Simulation summary

At the HSE03 level, V2W2CN3 (Pmm2) shows a calculated bandgap of 0.00 eV.
According to MS2, Au1 B1 Ge1 O4 (I-4) (remark: doubtful: it includes the strain energy of another functional's geometry) has a formation energy per atom of -1.27 eV atom⁻¹.
At the r²SCAN level, Bi2 In2 O3 S3 (P1) shows a density of 6.362 g cm⁻³, an average distance from each atom to its closest neighbor of 2.264 Å, a unit-cell edge length a of 6.277 Å, a unit-cell parameter b of 6.362 Å, a cell length c of 6.657 Å and an average distance d_avg from O to the 4 nearest atoms of 2.447 Å.
According to GGA-PBEsol, TaWMoN3 (R3) has an elastic stiffness constant C33 of 780.2 GPa, an elastic stiffness constant C44 of 164.0 GPa, a polarization-averaged intraband plasma energy of 6.254 eV, an intraband plasma frequency ω_p (E ∥ ab) of 6.017 eV, a Drude ħω_p (c-axis component) of 6.703 eV and a product of resistivity and electron mean free path, averaged over directions of 7.263 10⁻¹⁶ Ω m².
According to GGA-PBEsol, nickel monosilicide (Pmmn) has a volume of 11.3 Å^3/atom. When NiSi (Pnma) is measured, the volume is 12.15 Å³/atom (diffraction).
At the LDA level, Ba4Sr2ZrO8 (I4/mmm) (remark: doubtful: it includes the strain energy of another functional's geometry) shows a formation energy per atom of -3.15 eV atom⁻¹.
At the MACE-MPA-0 (machine-learned potential) level, Ag3 Cl4 Cu1 (I-42m) (+1.2% biaxial strain in the (100) plane) shows a minimum optical phonon frequency ω_min at the Γ point (imaginary modes negative) of 31.28 cm⁻¹.
At the HSE12s level, chalcopyrite zinc tin arsenide (I-42d) shows a calculated bandgap of 0.85 eV. Measurements on it find a band gap of 0.65 eV.
According to GGA-PBEsol, Y2SiS (R-3m) has a minimum optical phonon frequency ω_min at the Γ point (imaginary modes negative) of 137.3 cm⁻¹.
According to PET-OMAD-S (machine-learned potential), SrHfO3 (R-3) has a volume of 14.5 Å^3/atom.
At the LDA level, O1 Si1 Ti4 (P2/m) shows a minimum optical phonon frequency ω_min at the Γ point (imaginary modes negative) of 61.53 cm⁻¹.
At the HSE level, NaCu2VSe4 (P-42m) shows a minimum optical phonon frequency ω_min at the Γ point (imaginary modes negative) of 56.42 cm⁻¹.
At the r²SCAN level, La3 Mn1 Sb1 (P4mm) (remark: doubtful; without LO-TO splitting) shows a highest Γ-point phonon frequency of 244 cm⁻¹.
At the r2SCAN+D4 level, Cl6 Rb2 S1 (Fm-3m) (+1% uniaxial strain along [111]) shows a static dielectric constant κ of 7.8.
At the GGA-PBEsol level, Ca1 O3 (Aea2) (+0.5% biaxial strain in the (001) plane) shows a volume of 12.0 Å^3/atom.
According to r2SCAN+D3(BJ), vulcanite copper monotelluride (+1.5% biaxial strain in the (001) plane) (remark: doubtful) has an electronic DOS in a window of about ±0.2 eV centered on the Fermi energy of 0.360 states/eV per atom and a mean Fermi speed of 7.069 10⁵ m/s.